First-principles data

| compound | symmetry | case | experiment | functional | remark | result |
|---|---|---|---|---|---|---|
| rhombohedral Fe3 Si2 | R-3m, rhombohedral | - | - | SevenNet-l3i5 (machine-learned potential) | - | E_f -0.38 eV atom⁻¹ |
| PbSb2O6-type nickel antimonate | - | under 1.5 GPa | - | r2SCAN | - | volumetric change -1.037 % |
| monoclinic Cd2 Hg4 Se1 Te5 | Cm, monoclinic | - | - | PBEsol | - | E_f -0.23 eV atom⁻¹ |
| naphthalene (C10H8) | - | under 1 GPa | C10H8 (P21/c) at ambient pressure: optical gap = 3.9 eV (lowest singlet exciton) | DD-RSH-CAM | - | calculated band gap 5.15 eV |
| tetragonal Pd1 Sb3 Sc2 | P-4m2, tetragonal | - | - | optB88-vdW | doubtful | N(E) within ~0.2 eV of EF 0.632 states/eV per atom |
| tetragonal Cr1 Fe3 Hf4 | P4/mmm, tetragonal | - | - | PET-OMat-S (machine-learned potential) | - | Voigt–Reuss–Hill shear modulus 76.24 GPa; Young's modulus (Voigt–Reuss–Hill average) 195.8 GPa; C11 288.3 GPa; C12 82.22 GPa; C13 85.30 GPa; C33 277.6 GPa |
| rhombohedral ordered In0.5Al0.5P0.75Sb0.25 | R3m, rhombohedral | - | - | r2SCAN | - | E_f -0.38 eV atom⁻¹ |
| orthorhombic Co1 Mn1 V6 | Cmmm, orthorhombic | +1.5% biaxial strain in (010), no Poisson relaxation | - | r2SCAN+rVV10 | - | N(E) within ~0.4 eV of EF 0.889 states/eV per atom; strain energy per atom 8.960 meV per atom; average in-plane stress (σxx + σyy)/2 (tensile > 0) 7.574 GPa |
| trigonal Be1 Hg4 Mg1 Se6 | P3m1, trigonal | - | - | SevenNet-0 (machine-learned potential) | - | bulk modulus B0 46 GPa |
| Fe3PdTe8 | C2/m | - | - | PBEsol | - | volume per atom 22.5 Å^3/atom |
| tetragonal Al1 Mn1 Pd6 | P4/mmm, tetragonal | - | - | MACE-MPA-0 (machine-learned potential) | - | volume per atom 15.2 Å^3/atom |
| YNiPb | P63/mmc | - | - | HSE06 | - | volume per atom 21.2 Å^3/atom |
| monoclinic Co1 Fe2 Pt3 | P2/m, monoclinic | - | - | r2SCAN | - | volume per atom 13.8 Å^3/atom |
| tetragonal Cu4 Sc1 Y1 Zr6 | I4mm, tetragonal | - | - | HSE06 | - | N(E) within ~0.4 eV of EF 0.683 states/eV per atom |
| tetragonal As1 Cu2 Na1 Se4 | P-42m, tetragonal | keeping the AgCu2AsSe4 lattice | - | AM05 | - | calculated band gap 0.00 eV |
| monoclinic Fe4 Ga1 Zn1 | C2/m, monoclinic | spin spiral with a rotation angle of 120° | - | PBEsol | - | net spin moment 0.00 μB per atom |